Simulation summary

formula  space group  system  theory  result  measured
TiZrPb₂O₆  Pmm2, #25  ε_biax = -1.5% in the (001) plane  PBE  mean atomic volume 14.6 A^3/atom  -
AgTaO₃  Fd3̄m, #227  lattice fixed to that of RuAgO₃  LDA  avg. NN distance r_NN 2.019 Å; mean Ta-site bond distance (CN = 6) 1.916 Å  -
ZnMg₅O₆  C2/m, #12  ε_biax = -0.75% in the (010) plane  PBE  a 15.54 Å; cell length b 3.027 Å; c lattice constant 5.180 Å; volumetric mass density 4.090 g cm⁻³; avg. NN distance r_NN 2.107 Å; minimum first-shell coordination distance d_min of O 2.097 Å  -
YSc2Ga2N5  R-3m  -  PBEsol  volumetric mass density 5.823 g cm⁻³; avg. NN distance r_NN 2.209 Å; a 3.186 Å; c lattice constant 37.78 Å; mean Ga-site bond distance (CN = 6) 2.179 Å  -
In₄PAs₂Sb  R3m, #160  ε_biax = +1% in the (0001) plane  PBEsol  strain perpendicular to the (0001) plane -0.622 %  -
VO₂  P4₂/mnm, #136  lattice fixed to that of NbO₂  LDA  avg. NN distance r_NN 1.924 Å; mean V-site bond distance (CN = 6) 2.008 Å  -
cubic AlF₃  -  -  LDA  mean atomic volume 11.3 A^3/atom  AlF3 (R-3c): volume = 10.90 Å³/atom (diffraction)
Co₃Fe₅  Im3̄m, #229  ε_biax = -1.5% in the (111) plane  PBEsol  near-Fermi-level density of states (DOS, window half-width ≈ 0.2 eV) 0.520 states/eV per atom; near-E_F spin polarization -35.32 %; largest single-site spin moment (m_max) 2.635 μ_B; elastic strain energy 7.677 meV atom⁻¹; mean in-plane stress (negative in compression) -7.326 GPa  -